CrNi2P2O8 in P2_1/c, #14
functional: r²SCAN
maximum spin magnetic moment on a single atom: 3.720 μ_B

KBBF (KBe2BO3F2) in R32, #155, -0.75% biaxial strain in the (0001) plane
functional: PET-MAD-S 1.6 (machine-learned potential)
volume: 11.7 Å3/atom
expt.: unstrained KBe2BO3F2 (R32): volume 11.78 Å³/atom (diffraction)

Sn2HgSeTe2 in P-3m1, -1.5% biaxial strain in the (0001) plane
functional: WC
DOS within ~0.2 eV of EF: 0.445 states/eV per atom

LiAgGa2 in Fm-3m, #225
functional: MACE-MPA-0 (machine-learned potential)
remark: without LO-TO splitting
maximum zone-center phonon frequency (no LO-TO splitting): 279 cm^-1